NiGa2S4 (nickel gallium sulfide) [C2] by DFT (r2SCAN) → calculated smallest valence-to-conduction band separation at the same k-point 0.89 eV [experimental value: NiGa2S4 (P-3m1): smallest direct gap = 1.71 eV (0 K, direct absorption edge against temperature)]
PtC8H12S4 [P-1] by r²SCAN+rVV10 shifted to the HSE06 gap → RI at 589 nm 1.34
Au1 Bi1 S2 [Cm], gold-197 Mössbauer spectra by r²SCAN+rVV10 → Au quadrupole splitting -4.87 mm/s, principal component of the electric field gradient at the gold site -45.0 ×10²¹ V/m², asymmetry parameter of the electric field gradient at Au 0.37
Cr1 Hf1 Se4 [P2/m] by r²SCAN + SOC → MAE/V 0.28 MJ/m³, magnetic anisotropy energy (MAE) 0.23 meV per magnetic atom